Calculated properties

| Compound | Space group | Case | Method | Remark | Result | experimental value |
|---|---|---|---|---|---|---|
| Li$_{2}$TaNbO$_{6}$ | R-3 | - | PBE0@PBE | - | calculated direct band gap 5.591 eV | - |
| Ti$_{2}$NbAl$_{9}$ | C2/m | neutral $\mathrm{V_{Ti}}$ center, 36-atom simulation cell, with respect to the elemental phases | vdW-DF-cx | doubtful: it includes the strain energy of another functional's geometry | defect formation energy 2.43 eV | - |
| boron arsenide (BAs) | Fmm2 | nanosheet, number of layers: 3 | r²SCAN | - | electron affinity (EA) 4.35 eV | - |
| Mg3Zn2O5 | I4/mmm | (110) surface, 4.2 Å film | GGA-PBEsol | - | electron affinity (EA) 3.06 eV | - |
| ordered MoTe$_{1.5}$S$_{0.5}$ | Cm | nanosheet, number of layers: 2 | rev-vdW-DF2 | doubtful | electron affinity (EA) 4.74 eV | - |
| NaInS$_{2}$ | R-3m | $\mathrm{Cl_{S}}$ center, site fraction 1/14 | GGA-PBEsol | - | lattice parameter along the a axis 3.822 Å; length of lattice vector c 19.91 Å; average bond length at the dopant site (6 nearest neighbors) 2.865 Å; per-atom volume change ΔV/V$_{0}$ 1.242 % | - |
| CuAl$_{7}$ | C2/m | neutral $\mathrm{Cu_{Al}}$ center (site 2 of 4), calculated in a cell of 32 atoms | GGA-PBEsol | - | density of states N(E) averaged over approximately E$_{F}$ ± 0.4 eV 0.378 states/eV per atom | - |
| monoclinic KO3Cl | P21/m | - | r²SCAN | - | calculated largest spacing between adjacent energy levels near the Fermi level 5.890 eV; calculated HOMO-LUMO energy gap ΔE$_{HL}$ 5.890 eV | band gap = 8.0 eV (reflection and photoemission yield spectra) |
| WMo$_{2}$ (010) | Fmmm | thickness t = 4.4 Å | GGA-PBEsol | - | density of states N(E) averaged over approximately E$_{F}$ ± 0.2 eV 1.030 states/eV per atom | - |
| NbWSSe$_{3}$ | P3m1 | - | r2SCAN+D3(BJ) | - | ΔH$_{f}$ -0.87 eV atom⁻¹ | - |
| CdSiCTe | R3m | $\mathrm{In_{Cd}}$ center, site fraction 1/7 | GGA-PBEsol | - | density of states N(E) averaged over approximately E$_{F}$ ± 0.4 eV 0.198 states/eV per atom | - |
| α-TiNI | Pmmn | sheet, 2 layers | PBE+D3(BJ) | - | E$_{vac}$ − E$_{F}$ 5.32 eV | - |
| CrB-type zirconium monosilicide (110) | - | thickness t = 14.0 Å | WC | - | calculated electronic band gap 0.00 eV | bulk ZrSi (B27, Pnma): band gap = 0 eV (metallic, no gap) |
| Si | C2/m | - | GGA-PBEsol | - | lattice parameter along the a axis 13.80 Å; cell length b 3.843 Å; length of lattice vector c 6.327 Å; theoretical density 2.238 g cm⁻³; mean nearest-neighbour distance 2.337 Å; β (conventional cell) 96.75 deg | Si (cubic, Fd-3m): density = 2.33 g/cm³ (298 K) |
| SnGe3 | Pmn21 | (100) surface, 6.3 Å film, hydrogen-capped | GGA-PBE | - | centre-to-centre vertical distance between the film's highest and lowest atoms other than hydrogen 4.201 Å; closest contact distance among atoms other than hydrogen 2.468 Å | - |
| ordered Mg$_{0.25}$Cd$_{0.75}$O | Pm-3m | - | HSE | doubtful: the step to a band edge, which was taken from another method's bands, may not hold here | calculated electronic band gap 1.20 eV | - |
| zincblende indium bismuthide | - | - | GGA-PBEsol | doubtful | density of states N(E) averaged over approximately E$_{F}$ ± 0.2 eV 0.126 states/eV per atom | - |
| fcc copper (110) | - | thickness t = 6.3 Å | WC | - | calculated electronic band gap 0.00 eV | bulk Cu (Fm-3m): band gap = 0 eV (a metal, no gap) |
| LuInTa$_{2}$O$_{8}$ | P2 | - | r²SCAN | doubtful | direction-averaged hole mass m$_{h}$ (harmonic mean) 1.578 m_0 | - |
| greenockite (cadmium sulfide) | - | (10-10) surface, thickness t = 10.9 Å | PBE+D3 | - | ionization potential (IP) 5.95 eV | CdS (P63mc): ionisation energy = 7.26 eV (photoemission) |
| Sc2In3AlN6 | C2/m | (010) surface, 4.8 Å film | r²SCAN | - | calculated electronic band gap 0.00 eV | - |
| MgCdS2 | P3m1 | (11-20) surface, 6.2 Å film | HSE | - | electron affinity (EA) 3.32 eV | - |
| ordered Ga$_{0.5}$Al$_{0.5}$N | P3m1 | neutral $\mathrm{Ga_{i}}$ center, calculated in a cell of 36 atoms | GGA-PBE | doubtful | net spin magnetic moment per cell 0.452 μ_B; largest atomic spin magnetic moment 0.083 μ_B | - |
| Cd$_{2}$Zn$_{3}$S$_{3}$Te$_{2}$ | R3m | - | r²SCAN | - | calculated largest spacing between adjacent energy levels near the Fermi level 0.921 eV; calculated HOMO-LUMO energy gap ΔE$_{HL}$ 0.921 eV | - |
| ordered Sr$_{0.25}$Ca$_{0.75}$Si$_{2}$ | C222 | - | PBE+D3(BJ) | - | calculated electronic band gap 0.00 eV | - |
| Hf$_{4}$S$_{4}$Te$_{3}$Se | - | nanosheet | GGA-PBE | doubtful | ionization potential (IP) 4.92 eV | - |
| ordered Sn$_{0.75}$Ge$_{0.25}$O$_{2}$ | Immm | - | rSCAN | doubtful: it includes the strain energy of another functional's geometry | energy of mixing ΔE$_{mix}$ (reference states: SnO$_{2}$ and GeO$_{2}$, both in space group P42/mnm) 32.52 meV atom⁻¹ | - |
| B1 magnesium oxide (001) | - | thickness t = 8.3 Å | LDA | - | calculated direct band gap 3.723 eV | bulk MgO (NaCl type, Fm-3m): band gap = 8.0 eV |
| Al$_{6}$Ga$_{2}$P$_{7}$N | Cm | - | GGA-PBE | - | direction-averaged hole mass m$_{h}$ (harmonic mean) 0.498 m_0; energy of mixing ΔE$_{mix}$ (reference states: Al$_{3}$GaN$_{4}$ and Al$_{3}$GaP$_{4}$, both in space group P63mc) 80.38 meV atom⁻¹ | - |
| Ge2Si | P3m1 | (11-20) surface, 7.9 Å film, hydrogen-capped | HSE06@PBE | - | calculated electronic band gap 1.83 eV | - |
| LaY | R3m | - | GGA-PBEsol | doubtful: it includes the strain energy of another functional's geometry | ΔH$_{f}$ 0.01 eV atom⁻¹ | - |
| K$_{4}$HfZrF$_{12}$ | C2 | - | GGA-PBE | - | cell volume per atom 15.2 A^3/atom | - |